DFT results

At the HSE06 level, MgSn2Se3 in Immm shows a computed band gap E_g of 0.44 eV.
According to PBEsol, CsYO2 in P6_3/mmc (at 10 gigapascals) has a volume of 16.4 Å³ per atom.
According to v2-sregTM, MgZr8 in P6/mmm has an electronic density of states near the Fermi level (within about 0.2 eV) of 0.904 states/eV per atom.
According to SG4, Ti3Ru2Cu in P4/mmm (uniaxial strain ε = +0.8% along [001]) has a volume of 14.2 Å³ per atom.
According to PET-OMat-S (machine-learned potential), Hf3Pt2NiSi3 in P3m1 has a G_VRH of 73.79 GPa, an isotropic Young's modulus in the Voigt–Reuss–Hill (VRH) scheme of 189.6 GPa, a C11 of 242.2 GPa, a C12 of 96.38 GPa, a C13 of 95.76 GPa and a C33 of 259.3 GPa.
According to PET-OMAD-S (machine-learned potential), BaRhIrSn2 in I-4m2 has a B_0 of 76 GPa.
According to SevenNet-l3i5 (machine-learned potential), Ir3RuCu2 in P4mm has a volume of 13.9 Å³ per atom.
According to LAK, Cd3Mg2Te5 in R3m (+1.6% (0001) biaxial strain) has a direction-averaged hole mass m_h (harmonic mean) of 0.340 mₑ.
According to HISS, Mn2GeBr6 in C2/m has a net magnetic moment μ of 1.11 μB/atom.
According to vdW-DF2, Mn3Co2Pt3Ni4 in P2/m ([100], [010] shear strain component = +3.38%) has an electronic density of states near the Fermi level (within about 0.4 eV) of 1.197 states/eV per atom, a spin polarisation in the vicinity of the Fermi level of 1.93 % and a largest single-site spin moment (m_max) of 3.258 μ_B.
According to r2SCAN, Ag5Al4 in P-1 (uniaxial strain ε = +1.5% along [001]) has a cell length a of 4.997 angstrom, a lattice parameter b of 5.002 angstrom, a lattice parameter c of 7.056 angstrom, a mass density of 7.239 g/cm3, a mean nearest-neighbour distance of 2.750 angstrom and a shortest Ag–neighbor distance in the first coordination shell of 2.732 angstrom.
At the r2SCAN level, Sc2Co3Si in P6_3/mmc shows a volume of 13.3 Å³ per atom. In the lab, it shows a volume of 13.96 Å³/atom (diffraction).
According to MACE-MPA-0 (machine-learned potential), La3Y5ScGa6 in F222 has a heat of formation of -0.44 eV/atom.
At the rSCAN level, SrPtGe3 in I4mm (-4.5% (001) biaxial strain) shows an electronic density of states near the Fermi level (within about 0.2 eV) of 0.244 states/eV per atom.
At the MACE-MPA-0 (machine-learned potential) level, NaGaGeSe4 in I-4 shows a lowest optical phonon frequency at Γ (imaginary shown as negative) of 59.76 cm^-1.
According to r2SCAN, Fe4Pt3Mn in Pmmm has a volume of 13.9 Å³ per atom.
At the PBEsol level, Al2V3Mo2 in C2/m (lattice fixed to that of Hf2V3Mo2) shows an electronic density of states near the Fermi level (within about 0.2 eV) of 0.793 states/eV per atom.
At the MACE-MPA-0 (machine-learned potential) level, CrAu2 in I4/mmm (uniaxial strain ε = +1.2% along [001]) shows a strain energy per atom of 0.765 meV/atom and a σ_uniaxial (tensile > 0) of 1.135 GPa.
According to PBEsol, rhombohedral La2MnNiO6 in R-3 has a volume of 11.3 Å³ per atom.
According to MS-B86bl, Pt3Al in Cmmm (remark: doubtful: it includes the strain energy of another functional's geometry) has a heat of formation of -0.65 eV/atom. Measurements on Pt3Al (P4/mbm) find a formation enthalpy of -280 kJ/mol (quoted from the de Boer 1988 and Pretorius 1991 compilations).
At the AM05+U level, NpI3 in P63/m shows a largest single-site spin moment (m_max) of 4.066 μ_B.
According to SOGGA11, Mn2CrGeS6 in R3 (uniaxial strain ε = +3% along [0001]) has an electronic density of states near the Fermi level (within about 0.2 eV) of 0.478 states/eV per atom, a spin polarisation in the vicinity of the Fermi level of -88.35 % and a largest single-site spin moment (m_max) of 2.433 μ_B.
According to PBEsol, Mo (+2.4% strain along the [001] axis, no transverse cell relaxation) has an electronic density of states near the Fermi level (within about 0.2 eV) of 0.629 states/eV per atom, an average v_F of 7.843 10⁵ m/s and a σ_uniaxial (tensile > 0) of 11.35 GPa.
At the PET-OMAD-S (machine-learned potential) level, KCNS in Pbcm shows a volume of 20.5 Å³ per atom. Experimentally, it has a volume of 20.93 Å³/atom (diffraction).